Within r2SCAN-L, Mo3Ta4 (No. 139) (-2% uniaxial strain along [100]) is found to have a density of states within about 0.2 eV of the Fermi level of 0.837 states/eV per atom, an energy relative to the unstrained cell of 4.857 meV/atom and a uniaxial stress, positive in tension of -5.026 GPa.
BaCaO6TiZr (No. 99) was studied in HSE, where its calculated smallest direct gap equals 3.591 eV.
CdHg3In4La4Mg4 (No. 215) was studied in r2SCAN+SOC, where its energy of formation equals -0.50 eV/atom.
Within DFT-LDA, SrZn3Ga (I4mm) (+1.5% biaxial strain in the (110) plane, other dimensions held) is found to have a density of states within about 0.2 eV of the Fermi level of 0.465 states/eV per atom.
Within r²SCAN, B3CNi8 (No. 89) (+2.4% biaxial strain in the (110) plane) is found to have a lattice constant a of 4.902 Å, a lattice constant c of 4.372 Å, a density of 8.131 g/cm³, a mean distance to the nearest neighbour of 2.096 Å, a shortest distance from B to its first shell of neighbours of 2.072 Å and a longest distance from B to its first shell of neighbours of 2.186 Å.
Within r²SCAN, GeNi3SiTi (No. 187) (at 2 GPa) is found to have a change in volume of -1.143 %.
Measurements on O2Sn (rutile, P42/mnm) find a refractive index of 2 (approximate). α-PbO2-type O2Sn was studied in DSH, where its onset of strong absorption (10 per μm) equals 5.613 eV, its reflectance at 589 nm equals 9.271 %, its refractive index at 589 nm equals 1.876, its extinction coefficient at 589 nm equals 0.000, its refractive index at 193 nm equals 2.111 and its extinction coefficient at 193 nm equals 0.280.
Experimentally, Cl2Hg (Pnma) has a band gap of 4.4 eV. Cl2Hg (No. 62) was studied in evGW0@r2SCAN, where its calculated band gap equals 5.81 eV.
AlGa7Se5Te3 (No. 156) (at 2 GPa) was studied in rev-vdW-DF2, where its volume equals 25.5 Å³/atom.
Within SCC-DFTB+LJ (tight binding), C26H16O2 (No. 13) is found to have a calculated band gap of 2.96 eV.
CrCo8 (I4/mmm) was studied in GGA-PBEsol (remark: doubtful), where its energy of formation equals 0.03 eV/atom.
Within r²SCAN, Hf2N7Ti3V2 (No. 160) is found to have a density of 8.432 g/cm³, a mean distance to the nearest neighbour of 2.134 Å, a lattice constant a of 3.039 Å, a lattice constant c of 51.72 Å and a mean distance from the V site to its 6 nearest neighbours of 2.107 Å.
alpha-oxygen (O) was studied in DFT-LDA, where its largest spin moment on one atom equals 1.000 μB.
Experimentally, BaCu3O4 (Cmmm) has a = 5.5, b = 10.98, c = 3.92 Å (diffraction, on the paper's own axes). Within r²SCAN, BaCu3O4 (Cmmm) is found to have a lattice constant a of 5.518 Å, a lattice constant b of 10.99 Å, a lattice constant c of 3.945 Å, a density of 5.440 g/cm³, a mean distance to the nearest neighbour of 2.032 Å and a shortest distance from Cu to its first shell of neighbours of 1.919 Å.
As2CrMn (No. 31) was studied in r²SCAN, where its net moment equals 1.04 μB/atom.
Co2MoNi (No. 119) was studied in EAM (force field) (remark: without LO-TO splitting), where its top optical phonon equals 284 cm-1.